Compound & Space group & Case & Theory & Remark & Result & measured \\
\hline
Hg3SSe2 & C2/c & - & PET-OMat-S (machine-learned potential) & - & formation enthalpy -0.13 eV/atom & - \\
B8 MgO & - & - & PBEsol & - & mean atomic volume 9.5 Å3/atom & MgO (Fm-3m): volume 9.31 Å³/atom (296 K, diffraction) \\
intermetallic Mg2LaZn2 & I4/mmm & - & HISS+SOC & - & softest optical mode frequency at q = 0 (negative if unstable) 94.34 1/cm & - \\
Li2TeI6 & R-3 & - & PET-OMat-S+D3(BJ) (machine-learned potential) & - & elastic tensor component C44 9.46 GPa; νH 0.184 & - \\
rubidium mercury gold sulfide (RbHgAuS2) & Cmme & - & vdW-DF-C09 & doubtful: it relaxed to a cell whose proportions differ from the given one's by over 8% & mean atomic volume 25.2 Å3/atom & - \\
PdIn & P63/mmc & - & r2SCAN & - & density of electronic states g(E) within roughly 0.2 eV on either side of the Fermi level 0.351 states/eV per atom; mean Fermi speed 8.993 10⁵ m/s; direction-averaged Drude plasma frequency 7.103 eV; free-carrier plasma energy in the ab plane 7.881 eV; ħω_p,c 5.208 eV; direction-averaged resistivity scaling figure of merit (ρ0λ) 10.98 10⁻¹⁶ Ω m² & - \\
calcium scandium oxide (CaSc2O4) & Fd-3m & - & rigid-ion Morse (force field) & without LO-TO splitting & highest optical phonon frequency at Γ 776 1/cm & - \\
Ta2Ru & P-3m1 & - & SCAN & - & formation enthalpy -0.37 eV/atom & - \\
Sc3In2Al & P4/mmm & - & rMS-RPBEl & - & density of electronic states g(E) within roughly 0.2 eV on either side of the Fermi level 0.786 states/eV per atom & - \\
SiSTe & R-3m & +0.75% biaxial strain in the (0001) plane & rVV10 & - & softest optical mode frequency at q = 0 (negative if unstable) 24.05 1/cm & - \\
strontium tin oxide (SrSnO3) & Cmcm & - & PBEsol & - & calculated E_gap 2.41 eV & SrSnO3 (Pnma): band gap 4.16 eV \\
calcium platinum tungsten oxide (CaPtWO6) & P312 & - & PET-OMAD-S (machine-learned potential) & - & modulus of rigidity (Hill average) 40.04 GPa; Hill-averaged Young's modulus 106.2 GPa; elastic tensor component C11 185.8 GPa; elastic tensor component C12 98.42 GPa; elastic tensor component C13 74.79 GPa; elastic tensor component C33 106.5 GPa & - \\
Ti3NbC2N2 & Pmm2 & - & HSE06 & doubtful: it includes the strain energy of another functional's geometry & formation enthalpy -0.83 eV/atom & - \\
SrGe2BrCl5 & Cm & - & PET-MAD-S 1.6 (machine-learned potential) & doubtful: it includes the strain energy of another functional's geometry & formation enthalpy -1.46 eV/atom & - \\
intermetallic Ta3VW4 & P4/mmm & - & PET-OMAD-S (machine-learned potential) & - & softest optical mode frequency at q = 0 (negative if unstable) 46.62 1/cm & - \\
zinc tin telluride (Zn3Sn2Te5) & C2/m & - & PET-OMAD-S (machine-learned potential) & - & formation enthalpy -0.21 eV/atom & - \\
titanium niobium tungsten nitride (TiNb2WN4) & Pmm2 & - & HSE06 & - & density of electronic states g(E) within roughly 0.2 eV on either side of the Fermi level 0.109 states/eV per atom & - \\
Hg3SSeTe & Imm2 & - & MVS & - & calculated E_gap 0.54 eV & - \\
barium niobium oxide (Ba2Nb2O7) & C2/m & - & r2SCAN+D3(BJ) & - & calculated E_gap 4.81 eV & - \\
pyrite-type RuS2 & Pa-3 & at 9 GPa & r2SCAN & without LO-TO splitting & highest optical phonon frequency at Γ 459 1/cm & - \\
CdGaPSe & R3m & - & PBEsol on HSE06 bands with spin–orbit coupling & - & isotropic average of the electron mobility at T = 300 K 1591 cm²/(V s); μn (⊥ c, T = 300 K) 1658 cm²/(V s); mobility of electrons parallel to the c axis at T = 300 K 1457 cm²/(V s); hole mobility at 300 K averaged over x, y and z 148.6 cm²/(V s); in-plane (ab) hole mobility at 300 K 190.1 cm²/(V s); μh,c (300 K) 65.51 cm²/(V s) & - \\
MgSbSe2I & C2/m & - & PBEsol & - & average high-frequency dielectric constant 9.811; polarization-averaged long-wavelength refractive index 3.132 & - \\
NaAsSe2 & R-3m & - & PET-OMat-S (machine-learned potential) & - & bulk modulus 40 GPa & - \\
Al3AsSb2 & Pmm2 & - & r2SCAN & - & hole effective mass (harmonic mean over directions) 0.303 m_e & - \\